Q: What does r2SCAN give for SrPt3Si2 (space group P6/mmm)?
A: The volume per atom is 18 Å³ per atom.

Task: estimate the r2SCAN result for TbCd (space group #221) (remark: 4f moments left out).
Answer: magnetization M 0.0 μ_B/atom

Task: estimate the r2SCAN, for the best-conducting or the mean polarisation result for AcB$_{6}$ (space group #191).
Answer: lowest plasmon resonance energy (max-conductivity or avg. polarization) 1.77 eV

Experiment gives CaMoO4 (I41/a) a refractive index of 1.974 (powellite, tetragonal, at 589 nm) and a size of the birefringence of 0.011 (powellite, at 589 nm).
Task: estimate the r2SCAN, of the electrons alone, at long wavelengths result for powellite (CaMoO$_{4}$).
Answer: refractive index 1.935 and optical anisotropy Δn 0.003

Q: What does PBEsol, on the structure from r2SCAN+rVV10 give for Cu2MgSiTe4 (space group I-42m)?
A: The PBEsol high-frequency dielectric constant is 11.09.

Task: estimate the r2SCAN, from the Fermi surface result for B2 ScRu (space group Pm-3m).
Answer: directionally averaged Drude plasma energy 7.64 eV

Task: estimate the r2SCAN, for the best-conducting or the mean polarisation result for Sc3CSb (space group Pm-3m) (remark: above a zero of ε1 at 0.74 eV that is too damped to count).
Answer: lowest plasmon resonance energy (max-conductivity or avg. polarization) 15.65 eV

Task: estimate the PBE result for CsBa2Au2Cd (space group P4/mmm).
Answer: E$_{f}$ -0.5 eV atom⁻¹

Task: estimate the r2SCAN result for Y$_{2}$PtAg (space group #225).
Answer: E$_{f}$ -0.8 eV atom⁻¹

Task: estimate the phonons alone in r2SCAN, at 300 K result for RbPd$_{2}$As$_{2}$ (space group #12).
Answer: r2SCAN electron mean free path at 300 K 5.9 nm

Task: estimate the r2SCAN result for TiNbO$_{3}$N (space group #2) (remark: without LO-TO splitting).
Answer: highest phonon wavenumber at q = 0 (without LO–TO splitting) 809 1/cm

Task: estimate the r2SCAN result for Y$_{3}$Sc$_{2}$In$_{3}$ (space group #193).
Answer: E$_{f}$ -0.5 eV atom⁻¹

When CaMg2Bi2 (P-3m1) is measured, the thermal conductivity is 2.91 W/(m K) (polycrystal, 295 K, less the electrons' part, measured total less Wiedemann-Franz electronic part).
Task: estimate the Boltzmann equation in PET-MAD (on a structure that the potential relaxed and DFT didn't) result for CaMg2Bi2 (space group P-3m1) (temperature: 300).
Answer: mean phonon thermal conductivity κ$_{ph}$ at 300 K from the Peierls-Boltzmann equation with a learned interatomic potential 3.90 W/(m·K), maximum directional lattice thermal conductivity κ$_{lat}$ at T = 300 K (BTE with MLIP force constants) 3.90 W/(m·K), lattice contribution to the thermal conductivity at 300 K, minimized over direction (Boltzmann equation, ML interatomic potential) 3.70 W/(m·K), κ$_{L}$ anisotropy (max/min) at 300 K from the phonon BTE with an ML potential 1.05, average isotopically pure lattice thermal conductivity at 300 K (BTE, machine-learning potential) 3.90 W/(m·K) and MLIP-BTE average phonon linewidth normalized by frequency at 300 K 1.7 %

Task: estimate the r2SCAN result for Ba$_{2}$CaTeO$_{6}$ (space group #225).
Answer: r2SCAN Boltzmann-transport lattice thermal conductivity κ$_{l}$ along the best-conducting direction at 300 K 2.99 W/(m·K), thermal-conductivity-weighted median phonon mean free path at 300 K from r2SCAN BTE calculations 7.9 nm, average LTC at 300 K excluding isotope scattering, from r2SCAN Boltzmann transport calculations 3.02 W/(m·K) and four-phonon contribution to the total scattering rate of heat-carrying phonons at 300 K (BTE, r2SCAN) 29 %

Task: estimate the r2SCAN result for InAlSiS$_{4}$ (space group #23).
Answer: theoretical Kane energy parameter of the lowest vertical band-to-band transition 0.68 eV

Q: What does r2SCAN give for BaSbS$_{2}$I (space group #63)?
A: The theoretical Kane energy parameter of the lowest vertical band-to-band transition is 0.00 eV.

Task: estimate the r2SCAN+D4 result for (NF4)(BrF4) (space group I-4).
Answer: E$_{f}$ -0.6 eV atom⁻¹

Task: estimate the r2SCAN result for Mg5CuHg3 (space group P-62m).
Answer: volumetric mass density 7.41 g cm⁻³, cohesive energy 1.65 eV atom⁻¹ and total density of states (TDOS) at E$_{F}$ 0.287 per eV per atom

Task: estimate the rev-vdW-DF2 result for CdI2-type TiBr2 (space group P-3m1).
Answer: magnetization M 0.0 μ_B/atom

Q: What does r2SCAN give for NaSiPS (space group #24)?
A: The E$_{f}$ is -0.7 eV atom⁻¹.

Task: estimate the r2SCAN+rVV10 result for Nb2CCl2 (space group P-3m1).
Answer: volumetric mass density 5.39 g cm⁻³, cohesive energy 5.92 eV atom⁻¹ and total density of states (TDOS) at E$_{F}$ 0.321 per eV per atom

Task: estimate the r2SCAN+D4 result for ZrGeTe4 (space group Cmc21).
Answer: volumetric mass density 6.14 g cm⁻³ and E$_{hull}$ (compound itself excluded from the hull) -34 meV/atom

Q: What does PBEsol give for Rh2ZrGa (space group I4/mmm)?
A: The ω$_{ln}$ is 13.4 meV and the electron–phonon coupling constant times mean square phonon energy is 67 meV².

Q: What does Boltzmann equation in r2SCAN give for Sr$_{2}$HoSbO$_{6}$ (space group #14)?
A: The off-diagonal share of the lattice thermal conductivity at 300 K from r2SCAN Boltzmann transport is 11 %, the orientationally averaged κ$_{lat}$ at 300 K from r2SCAN is 3.53 W/(m·K), the r2SCAN Boltzmann-transport lattice thermal conductivity anisotropy (highest/lowest direction) at 300 K is 1.10, the lowest principal lattice thermal conductivity at 300 K from the phonon Boltzmann equation with r2SCAN force constants is 3.39 W/(m·K) and the mean relative phonon linewidth at 300 K (r2SCAN) is 2.5 %.